Simulation summary

* GaVF6 (space group R-3): HSE06 calculated direct band gap 3.77 eV
* BaAg2ZrSe4 (space group P2): r²SCAN average volume per atom 31.5 Å³/atom
* KCoO2 (space group P4/nmm): r²SCAN average volume per atom 14.2 Å³/atom [experiment: volume = 14.36 Å³/atom (diffraction)]
* Cs2CrBr4 (space group Cmce): PBE average volume per atom 38.4 Å³/atom
* LaMnPO (space group P4/nmm): r2SCAN+rVV10 average volume per atom 17.9 Å³/atom
* Sc2PtIn (space group Fm-3m): r²SCAN magnetic moment 0.00 μ_B/atom
* Sr2MgReO6 (space group I4/m): PBE ρ 6.36 g/cc, energy above the lowest-energy combination of other phases -23 meV/atom, E_coh 5.60 eV atom⁻¹, DOS at EF 0.39 per eV per atom
* ArK2Te (space group Fm-3m): HSE06 calculated bandgap energy 3.46 eV
* CePt4Be4 (space group P42/nmc): r²SCAN formation energy -0.82 eV atom⁻¹
* TlTiF4 (space group C2/c): r2SCAN+rVV10 current spin polarization along the optimal direction 0.0 %, maximum altermagnetic spin splitting 0.00 eV, mean altermagnetic band splitting 0.000 eV, energy by which the lowest altermagnetic ordering is favored over its best non-AM competitor -2.6 meV per magnetic atom
* Na3MoF6 (space group P21/c): r2SCAN+U current spin polarization along the optimal direction 0.0 %, maximum altermagnetic spin splitting 0.00 eV, mean altermagnetic band splitting 0.000 eV, energy by which the lowest altermagnetic ordering is favored over its best non-AM competitor -0.1 meV per magnetic atom
* CsLiTeO4 (space group I-4): HSE06 calculated bandgap energy 5.00 eV
* RbSbO3 (space group Cmmm): QSGW QSGW direct band gap 4.08 eV
* InThNSe2 (space group P21/m): r²SCAN ρ 7.47 g/cc, E_coh 5.08 eV atom⁻¹
* Na4HgAs2 (space group I212121): r2SCAN+rVV10 ρ 4.59 g/cc, energy above the lowest-energy combination of other phases 58 meV/atom, E_coh 2.07 eV atom⁻¹, DOS at EF 0.00 per eV per atom
* BaP3 (space group P21/c): DD-RSH-CAM with spin-orbit coupling calculated bandgap energy 2.10 eV
* α-Fe2O3 (space group R-3c): r2SCAN+rVV10 maximum altermagnetic spin splitting 0.43 eV, mean altermagnetic band splitting 0.075 eV, energy by which the lowest altermagnetic ordering is favored over its best non-AM competitor 146.5 meV per magnetic atom
* Li6SrON2 (space group R3m): r²SCAN formation energy -0.93 eV atom⁻¹
* Cs2LiAs (space group Cmcm): r²SCAN average volume per atom 37.6 Å³/atom
* Rb2LiInF6 (space group Fm-3m): HSE06 calculated bandgap energy 7.84 eV
* CsAg2TeCl (space group I4mm): r²SCAN average volume per atom 31.6 Å³/atom
* Sr2AlSbO6 (space group I4/mmm): r²SCAN ρ 5.92 g/cc, energy above the lowest-energy combination of other phases 16 meV/atom, E_coh 5.45 eV atom⁻¹
* AgScSe2 (space group R-3m): HSE06 calculated direct band gap 2.50 eV
* V3SiO6 (space group P-1): r2SCAN+U ρ 4.78 g/cc, energy above the lowest-energy combination of other phases 78 meV/atom